Calculated properties

At the rVV10 level, Sn$_2$PtS$_4$Se$_2$ (C2/m) (remark: without LO-TO splitting) shows a top optical phonon of 297 cm-1.

At the r²SCAN level, BaSrAsI (R3m) (-0.8% biaxial strain in the (11-20) plane) (remark: without LO-TO splitting) shows a top optical phonon of 149 cm-1.

At the HSE03 level, SrAuIn$_2$Ge (I4mm) (remark: without LO-TO splitting) shows a top optical phonon of 208 cm-1.

According to HSE, Y2LuAlO (P4/mmm) (at 15 GPa) (remark: without LO-TO splitting) has a top optical phonon of 538 cm-1.

According to GGA-PBEsol, As2BeCdP2Sr4 (Pm, No. 6) (remark: without LO-TO splitting) has a top optical phonon of 627 cm-1.

According to GGA-PBEsol, ordered TiTa$_{0.5}$Nb$_{1.5}$ (P3m1) (remark: without LO-TO splitting) has a top optical phonon of 243 cm-1.

At the SevenNet-l3i5+D3(BJ) (machine-learned potential) level, CaClI (C2/m) (remark: without LO-TO splitting) shows a top optical phonon of 229 cm-1.

At the PET-OMAD-S (machine-learned potential) level, GeSiC2 (R3m) (remark: without LO-TO splitting) shows a top optical phonon of 801 cm-1.

According to MACE-MPA-0 (machine-learned potential), ZrCo$_2$P$_2$ (P-3m1) (remark: without LO-TO splitting) has a top optical phonon of 374 cm-1.

According to HSE06+D3, AsCl$_2$Br (P1) (remark: without LO-TO splitting) has a top optical phonon of 388 cm-1.

According to r2SCAN+D3(BJ), iodine(I) chloride (Cmcm) (remark: without LO-TO splitting) has a top optical phonon of 262 cm-1.

At the LDA level, NaRhSe$_2$ (R-3m) (remark: without LO-TO splitting) shows a top optical phonon of 247 cm-1.

According to SevenNet-0 (machine-learned potential), TiNbC$_2$ (R3m) (remark: without LO-TO splitting) has a top optical phonon of 656 cm-1.

According to GGA-PBEsol, LaBiO$_3$ (R-3) (remark: without LO-TO splitting) has a top optical phonon of 540 cm-1.

At the r²SCAN level, BaZrN$_2$ (P4/nmm) (remark: without LO-TO splitting) shows a top optical phonon of 716 cm-1.

Measurements on LaCuO2 (R-3m) find a highest zone-centre phonon of 652 cm⁻¹ (3-layer polytype, powder, Raman). At the GGA-PBEsol level, delafossite LaCuO$_2$ (R-3m) (remark: without LO-TO splitting) shows a top optical phonon of 650 cm-1.

According to GGA-PBEsol, AlGaP$_2$O$_8$ (C2) (remark: without LO-TO splitting) has a top optical phonon of 1186 cm-1.

At the GGA-PBEsol level, ScTiAl$_4$ (F-43m) (at the lattice parameters of ScHfAl$_4$) (remark: without LO-TO splitting) shows a top optical phonon of 494 cm-1.

According to GGA-PBEsol, CoZnSi (P2$_1$/m) (remark: without LO-TO splitting) has a top optical phonon of 456 cm-1.

At the HISS level, Hf$_2$Sn (I4/mmm) (remark: without LO-TO splitting) shows a top optical phonon of 170 cm-1.

According to GGA-PBEsol, In$_2$Ge$_2$S$_7$ (Fd-3m) (remark: without LO-TO splitting) has a top optical phonon of 373 cm-1.

At the PET-OMAD-S (machine-learned potential) level, ScAlTa$_2$O$_8$ (P2/m) (remark: without LO-TO splitting) shows a top optical phonon of 817 cm-1.

According to r2SCAN+rVV10, VGe2I6 (C2/m) (remark: without LO-TO splitting) has a top optical phonon of 200 cm-1.

At the r2SCAN+D3(BJ) level, BeCd$_3$O$_4$ (I-42m) (remark: without LO-TO splitting) shows a top optical phonon of 656 cm-1.

At the LDA level, krypton (Pm-3n) (under an applied pressure of 6 GPa) (remark: without LO-TO splitting) shows a top optical phonon of 196 cm-1.

According to HSE, SrGaB2O6 (R-3) (remark: without LO-TO splitting) has a top optical phonon of 1255 cm-1.

According to r²SCAN, HfIn$_3$N$_4$ (Pm-3m) ((110) biaxial strain, ε = +0.8%) (remark: without LO-TO splitting) has a top optical phonon of 480 cm-1.

At the r²SCAN level, YZrIr$_2$Al (I-4m2) (+2.4% uniaxial strain parallel to [001]) (remark: without LO-TO splitting) shows a top optical phonon of 343 cm-1.

At the GGA-PBEsol level, Ag2CdSnTe4 (I-42m) (remark: without LO-TO splitting) shows a top optical phonon of 179 cm-1.

At the MEAM (force field) level, Ti$_5$Pd (Cmmm) (uniaxially strained by +3% along [100], zero transverse strain) (remark: without LO-TO splitting) shows a top optical phonon of 407 cm-1.

According to r²SCAN, columbium (Fddd) (under an applied pressure of 6 GPa) (remark: without LO-TO splitting) has a top optical phonon of 243 cm-1.

According to GGA-PBEsol, NbSiC$_2$ (P6$_3$mc) (remark: without LO-TO splitting) has a top optical phonon of 707 cm-1.